Computed values

Mg2CdZnSe4 in P4/mmm, -0.75% biaxial strain in the (110) plane by GGA-PBEsol (remark: doubtful) => density of states within about 0.2 eV of the Fermi level 0.113 states/eV per atom
zinc silicon nitride in P-6m2, at 1.5 GPa by LDA => density of states within about 0.2 eV of the Fermi level 0.263 states/eV per atom, mean Fermi velocity 5.499 10⁵ m/s
Sr3ScCoO6 in R-3c by PBE+U => net magnetic moment 0.0 μB per atom
6H-silicon carbide in P63mc, started as P63mc (form 2) by Tersoff (force field) => volume 10 Å³ per atom [measured: volume = 10.36 Å³/atom (6-layer polytype, diffraction)]
ZrTa2W2Cr in C2/m by PET-OMat-S (machine-learned potential) => formation energy 0.2 eV per atom
CaNiCl5 in C2/c by PET-OMat-S (machine-learned potential) => shear modulus (Hill average) 9.88 GPa, Young's modulus (Hill average) 26.38 GPa
tetragonal magnesium fluoride by GGA-PBE => calculated band gap 7.0 eV [measured: band gap = 12.2 eV]
C40 TaSi2 in P6222 by PET-OMat-S (machine-learned potential) (remark: without LO-TO splitting) => highest zone-center phonon frequency 398 cm⁻¹
ordered Na0.5Li0.5S in P63/mmc by WC => hole mass (harmonic mean over directions) 0.710 m_e
ordered AlSe0.75S0.25 in P3m1, +3% biaxial strain in the (0001) plane by MACE-MPA-0+D3(BJ) (machine-learned potential) => volume 25 Å³ per atom
Na2HCl in R-3m, -1.6% biaxial strain in the (0001) plane by GGA-PBEsol => static dielectric constant 8
YGaAlN3 in Cm, +3% uniaxial strain along [100], other dimensions held by GGA-PBEsol => mean electron effective mass 0.70 electron masses
CoCu2Ni in Cm by optB88-vdW => calculated band gap 0.0 eV
Ga2InP3 in P3m1 by r²SCAN => mean electron effective mass 0.11 electron masses
In3Ga2P4As in R3m, at 8 GPa by GGA-PBEsol => lattice constant a 3.935 Å, lattice constant c 48.44 Å, density 5.235 g/cm³, mean distance to the nearest neighbour 2.367 Å, shortest distance from As to its first shell of neighbours 2.396 Å, longest distance from As to its first shell of neighbours 2.544 Å
Ge3S2Se in I4/mmm by GGA-PBEsol => formation energy -0.3 eV per atom
LaAlTa2S8 in Cm by GGA-PBE (remark: doubtful) => hole mass (harmonic mean over directions) 2.433 m_e
Sr3MoCrO7 in I4mm by PBE+U => largest spin moment on one atom 2.870 μB
ordered GeS0.25Te0.75 in Pm, +4.5% biaxial strain in the (010) plane, other dimensions held by r2SCAN+rVV10 (remark: doubtful) => energy relative to the unstrained cell 14.25 meV/atom
gallium(II) sulfide, isolated sheet, +1.5% uniaxial strain in its plane, at right angles to a shortest lattice vector by GGA-PBE (remark: without LO-TO splitting) => highest zone-center phonon frequency 354 cm⁻¹
Zr3W3Sb2 in R32 by GGA-PBE => density of states within about 0.2 eV of the Fermi level 0.471 states/eV per atom
tantalum dioxide in I41/amd by r²SCAN => formation energy -2.8 eV per atom
Sc2Pd3Al3 in P-4m2, +0.75% biaxial strain in the (001) plane by GGA-PBEsol => strain normal to the (001) plane -0.904 %
lanthanum orthoferrite in R-3c by GGA-PBEsol (remark: doubtful) => spin polarisation near the Fermi level -64.00 %, largest spin moment on one atom 2.592 μB [measured: LaFeO3 (Pnma): ordered moment = 4.6 μB (for Fe)]
PtPdSi2 in Pmn21 by GGA-PBE => density of states within about 0.2 eV of the Fermi level 0.245 states/eV per atom
Zr2CrN3 in P-6m2, at 4 GPa by LAK => density of states within about 0.2 eV of the Fermi level 0.445 states/eV per atom
ordered Mo0.75W0.25Se2 in Imm2, +3.6% biaxial strain in the (010) plane by PBE+D3(BJ) => volume 21 Å³ per atom
L21 MnNi2Ge by LDA => net magnetic moment 1.0 μB per atom
TlScTe2 in R-3m by GGA-PBE => formation energy -0.9 eV per atom
CoAgAl in I4mm by GGA-PBEsol => lattice constant a 2.886 Å, lattice constant c 9.646 Å, density 8.009 g/cm³, mean distance to the nearest neighbour 2.487 Å
SrZn2Si2 in Imm2 by GGA-PBE => lattice constant a 4.268 Å, lattice constant b 4.426 Å, lattice constant c 10.37 Å, density 4.656 g/cm³, mean distance to the nearest neighbour 2.672 Å
MgInAlO4 in Imma, +1% uniaxial strain along [001] by GGA-PBEsol => lattice constant a 5.906 Å, lattice constant b 6.104 Å, lattice constant c 8.701 Å, density 4.873 g/cm³, mean distance to the nearest neighbour 1.980 Å, shortest distance from Al to its first shell of neighbours 1.927 Å